Calculated properties

crystal, space group, case, method, remark, result, expt.
CoGeSi, F-43m, -, DFT (LDA), -, formation energy -0.4 eV per atom, -
triclinic In2SnGeAs2, No. 1, -, AM05, -, density of states within about 0.2 eV of the Fermi level 0.221 states/eV per atom, -
BaHgF4, P4/mmm, -, DFT-HSE06, -, calculated band gap 4.1 eV, -
orthorhombic BaPb3Se4, No. 65, -, DFT (LDA), doubtful, electron effective mass 0.14 electron masses, -
orthorhombic GeSSe, No. 24, -, DFT (LDA), doubtful: it relaxed to a cell whose proportions differ from the given one's by over 8%, hole mass (harmonic mean over directions) 0.410 m_e; shear modulus (Hill average) 14.45 GPa; Young's modulus (Hill average) 36.19 GPa; Poisson's ratio (Hill average) 0.252; longitudinal speed of sound in a polycrystal 3.186 km/s, -
Zr2Pd4ZnAl, P-3m1, -, DFT-HSE06, -, volume 17 Å³ per atom, -
TaPt2, I4/mmm, -, MACE-MPA-0 (machine-learned potential), -, shear modulus (Hill average) 72.55 GPa; Young's modulus (Hill average) 199.2 GPa; elastic constant C11 317.5 GPa; elastic constant C12 290.7 GPa; elastic constant C13 166.1 GPa; elastic constant C33 466.0 GPa, -
orthorhombic AgNCO, No. 63, (010) in-plane biaxial strain of +1.6%, r2SCAN+D3(BJ), -, lattice constant a 3.751 Å; lattice constant b 10.80 Å; lattice constant c 5.918 Å; density 4.151 g/cm³; mean distance to the nearest neighbour 1.434 Å; shortest distance from N to its first shell of neighbours 1.176 Å, "AgNCO (Cmcm): a = 3.88, b = 10.752, c = 5.804 Å (crystal structure redetermination, on the paper's own axes); unstrained AgNCO (orthorhombic, Cmcm): density 4.107 g/cm³ (single crystal, X-ray density, X-ray diffraction)"
tetragonal Fe4Ga3Ge, No. 123, -, SevenNet-l3i5 (machine-learned potential), without LO-TO splitting, highest zone-center phonon 289 cm⁻¹, -
NiTi, P21/m, "+2% uniaxial strain along [100], other dimensions held", PET-OMAD-S (machine-learned potential), without LO-TO splitting, highest zone-center phonon 248 cm⁻¹, -
SrPt2Zn3, P6/mmm, -, PET-MAD-S 1.6 (machine-learned potential), -, shear modulus (Hill average) 46.28 GPa; Young's modulus (Hill average) 119.9 GPa; elastic constant C11 130.3 GPa; elastic constant C12 54.23 GPa; elastic constant C13 87.53 GPa; elastic constant C33 208.9 GPa, -
tetragonal CaRuO4, No. 88, -, r2SCAN+rVV10, -, magnetic moment 0.0 μB per atom, -
trigonal Pd9Mg2Zn, No. 164, -, r2SCAN-L, -, volume 15 Å³ per atom, -
NaSrInF6, P312, at 10 GPa, DFT-PBEsol, -, lowest optical phonon at the zone centre (negative if imaginary) -90.96 cm⁻¹; mean electronic relative permittivity 2.245; long-wavelength refractive index (mean over directions) 1.498; birefringence (extraordinary less ordinary index) -0.026, -
AuSnBi, F-43m, -, DFT-r2SCAN, -, density 10.69 g/cm³; mean distance to the nearest neighbour 2.980 Å; lattice constant a 6.883 Å; mean distance from the Au site to its 8 nearest neighbours 2.980 Å, -
tetragonal CdZnSe2, No. 115, -, DFT (LDA), -, volume 24 Å³ per atom, -